tetragonal MgGeN₂ (110) (space group I4̄2d), 6.6 Å film
functional: HSE
computed electronic band gap: 2.98 eV
measured: MgGeN2 (Pna21): band gap = 4.28 eV (film, optical transmittance)